Crystal, Space group, System, Method, Result, lab value
Zn3S2Se, "P3m1, trigonal", +1% biaxial strain in the (0001) plane, PBEsol, a 3.887 Å; length of lattice vector c 18.79 Å; crystal density 4.583 g/cc; average nearest-neighbor distance 2.348 Å; minimum first-shell distance around S 2.316 Å; longest S–neighbour distance in the first coordination sphere 2.357 Å, -
Ir4Cd, R-3m, +1.5% biaxial strain in the (0001) plane, r2SCAN, a 2.806 Å; length of lattice vector c 33.89 Å; crystal density 19.00 g/cc; average nearest-neighbor distance 2.718 Å; minimum first-shell distance around Cd 2.806 Å; longest Cd–neighbour distance in the first coordination sphere 2.895 Å, -
Cu2SnMoS6, "R3, rhombohedral", -, PBE, a 6.270 Å; length of lattice vector c 17.31 Å; crystal density 4.515 g/cc; average nearest-neighbor distance 2.291 Å, -
Pd2BiSb, "P-6m2, hexagonal", -, PBE, a 4.220 Å; length of lattice vector c 5.784 Å; crystal density 10.12 g/cc; average nearest-neighbor distance 2.817 Å, -
Zn3InGaO6, R3m, -, PBEsol, a 3.294 Å; length of lattice vector c 41.47 Å; crystal density 6.096 g/cc; average nearest-neighbor distance 1.975 Å; minimum first-shell distance around In 2.188 Å; longest In–neighbour distance in the first coordination sphere 2.192 Å, -
Sr2HfSnO6, "C2/m, monoclinic", at 12 GPa, PBEsol, a 9.705 Å; unit-cell parameter b 5.601 Å; length of lattice vector c 5.674 Å; crystal density 7.536 g/cc; average nearest-neighbor distance 2.102 Å; minimum first-shell distance around O 2.022 Å, -
Li2AgSn2, I41/amd, -, PBEsol, a 4.551 Å; length of lattice vector c 19.80 Å; crystal density 5.817 g/cc; average nearest-neighbor distance 2.734 Å, "a = 4.563, c = 20.182 Å (single crystal, single-crystal X-ray diffraction)"
SnSi3Ge4, "P-4m2, tetragonal", -, PBEsol, a 4.017 Å; length of lattice vector c 11.42 Å; crystal density 4.447 g/cc; average nearest-neighbor distance 2.443 Å, -
TmSc2CoGe3, "C2/m, monoclinic", -, PBE, a 10.26 Å; unit-cell parameter b 4.066 Å; length of lattice vector c 13.17 Å; angle between the a and c axes of the conventional cell 109.4 deg, -
Li2MnF6, "P42/mnm, tetragonal", -, PBEsol, a 4.570 Å; length of lattice vector c 8.780 Å; crystal density 3.311 g/cc; average nearest-neighbor distance 1.857 Å; minimum first-shell distance around F 1.815 Å; longest F–neighbour distance in the first coordination sphere 2.040 Å, -
PdAg3Cu2Sn2, "Pm, monoclinic", +1% biaxial strain in the (100) plane, PBEsol, a 4.849 Å; unit-cell parameter b 4.591 Å; length of lattice vector c 5.921 Å; crystal density 10.01 g/cc; average nearest-neighbor distance 2.749 Å; minimum first-shell distance around Pd 2.691 Å, -
BaSrHfTiO6, "Pmmm, orthorhombic", -, PBE, a 4.100 Å; unit-cell parameter b 5.755 Å; length of lattice vector c 5.758 Å; crystal density 6.689 g/cc; average nearest-neighbor distance 2.180 Å, -
RbCdBr3, "P63mc, hexagonal", -, r2SCAN, a 7.619 Å; length of lattice vector c 6.740 Å; crystal density 4.289 g/cc; average nearest-neighbor distance 2.989 Å, "RbCdBr3 (NH4CdCl3 type, Pnma): density 4.68 g/cm³"
InB3N3As, "Pmm2, orthorhombic", -, PBE+D3(BJ), a 2.611 Å; length of lattice vector c 8.315 Å; crystal density 2.959 g/cc; average nearest-neighbor distance 1.555 Å; minimum first-shell distance around In 2.216 Å; longest In–neighbour distance in the first coordination sphere 2.216 Å, -
Hf2GeSiO8, "I-4, tetragonal", -, PBEsol, a 4.789 Å; length of lattice vector c 10.44 Å; crystal density 8.122 g/cc; average nearest-neighbor distance 1.787 Å, -
Ba3SrNb2O9, "P-3m1, trigonal", -, PBEsol, a 5.915 Å; length of lattice vector c 7.660 Å; crystal density 5.934 g/cc; average nearest-neighbor distance 2.163 Å; minimum first-shell distance around Sr 2.382 Å; longest Sr–neighbour distance in the first coordination sphere 2.382 Å, -